First-principles data

1. 2H-Si0.5Ge0.5: r2SCAN meta-GGA V/N 21.3 Å³/atom
2. Ge7Si3 [R3m], +3% biaxial strain in the (0001) plane: DFT (PBEsol) V/N 23.1 Å³/atom
3. BaScInSi2 [Cmmm], -2.4% biaxial strain in the (001) plane: DFT (PBE) V/N 24.8 Å³/atom
4. cubic ZrBaO3 [Pm-3m], -0.8% uniaxial strain along [110]: SevenNet-0 (machine-learned potential) V/N 15.3 Å³/atom [measured: unstrained ZrBaO3 (Pm-3m): volume = 14.73 Å³/atom (diffraction)]
5. Pd6Ge2Si [P-6]: DFT (PBE) V/N 15.2 Å³/atom
6. 2H-SiC [P63mc], +1.5% biaxial strain in the (0001) plane: DFT (PBEsol) V/N 10.6 Å³/atom [measured: unstrained SiC (P63mc): volume = 10.34 Å³/atom (diffraction)]
7. Mn2BaGe2O8 [P-1]: PBE+U V/N 15.9 Å³/atom
8. ordered W0.5Mo0.5Se2 [Pmma], -2% biaxial strain in the (100) plane: PBE+D3(BJ) V/N 19.1 Å³/atom
9. GaInTeSe [Ima2], -1% uniaxial strain along [100]: DFT (PBEsol) V/N 26.5 Å³/atom
10. Bi [Im-3m]: PET-OMat-S (machine-learned potential) V/N 32.5 Å³/atom [measured: Bi (R-3m): volume = 35.38 Å³/atom (diffraction)]
11. ZrSSe [C2/m], +1.5% uniaxial strain along [010]: PBE+D3(BJ) V/N 23.4 Å³/atom
12. MnV8Y3Ge10 [Cm]: DFT (PBE) V/N 16.1 Å³/atom
13. ordered HgS0.5Te0.5 [R3m]: r2SCAN meta-GGA V/N 30.8 Å³/atom
14. BiSnBaNaO6 [F-43m]: DFT (PBEsol) V/N 14.3 Å³/atom
15. ordered In0.25Ga0.75S [P3m1], +1.5% uniaxial strain along [1-100]: DFT-LDA V/N 21.6 Å³/atom
16. BaWO3 [Pm-3m]: DFT (PBEsol) V/N 13.0 Å³/atom
17. VTa3O10 [Pm]: DFT-LDA V/N 12.9 Å³/atom
18. Zn3Ni2Si [Fd-3m]: DFT (PBE) V/N 12.8 Å³/atom
19. ZnTe [F-43m], +0.5% biaxial strain in the (001) plane: PET-OMat-S (machine-learned potential) V/N 29.7 Å³/atom [measured: unstrained ZnTe (F-43m): volume = 28.22 Å³/atom (diffraction)]
20. Ru2LaAs2 [I4/mmm]: PET-MAD-S 1.6 (machine-learned potential) V/N 19.1 Å³/atom
21. VMgNaO4 [Cmcm], -1% uniaxial strain along [001]: PET-OMAD-S (machine-learned potential) V/N 11.8 Å³/atom
22. ordered MnSn1.5Ge0.5 [I41/amd]: DFT (PBE) V/N 21.1 Å³/atom
23. ordered In0.5Al0.5Sb [P-4m2], -0.75% biaxial strain in the (001) plane: DFT (PBE) V/N 33.2 Å³/atom
24. TiSi2O6 [C222], at 2 GPa: MACE-MPA-0 (machine-learned potential) V/N 15.6 Å³/atom